Crystal  Space group  Method  Result  experimental value
NiAs-type CrTe  P63/mmc  PET-OMat-S (machine-learned potential)  mean atomic volume 23.3 A^3/atom  volume 21.31 Å³/atom (diffraction)
AgCo2Ir  #123  DFT-PBE  softest optical mode frequency at q = 0 (negative if unstable) 95.07 cm⁻¹  -